DFT results

crystal & space group & case & theory & remark & ω_max(Γ) [cm⁻¹] & lab value \\
\hline
InGa2P3 & I-4m2 & -1.2% biaxial strain in the (001) plane & r2SCAN meta-GGA & without LO-TO splitting & 372 & - \\
Fe2Co & I4/mmm & at a pressure of 16 GPa & HISS & without LO-TO splitting & 367 & - \\
MoSi2-type Au2Al & - & biaxial ε∥ = +1%, (110) plane & r2SCAN meta-GGA & without LO-TO splitting & 209 & - \\
β-PbO2 & - & biaxial ε∥ = -1.2%, (100) plane & r2SCAN meta-GGA & without LO-TO splitting & 643 & unstrained PbO2 (P42/mnm): highest zone-centre phonon = 653 cm⁻¹ (Raman) \\
Al8NP7 & P-4m2 & at a pressure of 3 GPa & r2SCAN meta-GGA & without LO-TO splitting & 569 & - \\
CoNi2 & I4/mmm & -1% biaxial strain in the (001) plane & EAM (force field) & without LO-TO splitting & 264 & - \\
chalcopyrite BeSiAs2 & I-42d & - & DFT (PBEsol) & without LO-TO splitting & 559 & - \\
KNaRbIrH6 & F-43m & - & r2SCAN meta-GGA & without LO-TO splitting & 2202 & - \\
ZnCN2 & I-42d & - & MACE-MPA-0 (machine-learned potential) & without LO-TO splitting & 2106 & - \\
TaCo2In & Fm-3m & - & HSE12s & doubtful; without LO-TO splitting & 210 & - \\
In2AsBi & I-42d & - & DFT (PBEsol) & without LO-TO splitting & 206 & - \\
Ni5SiAs & P4/mmm & - & HSE03 & without LO-TO splitting & 323 & - \\
Ga2Al3As3Sb2 & Imm2 & - & r2SCAN meta-GGA & without LO-TO splitting & 369 & - \\
Zr3N2 & R-3m & at a pressure of 1.5 GPa & PET-OMat-S (machine-learned potential) & without LO-TO splitting & 463 & - \\
NaAgYInI6 & R3 & biaxial ε∥ = -1%, (0001) plane & r2SCAN meta-GGA & without LO-TO splitting & 160 & - \\
Ni2Ag3 & R-3m & at the lattice parameters of Pt2Ag3 & DFT (PBEsol) & without LO-TO splitting & 176 & - \\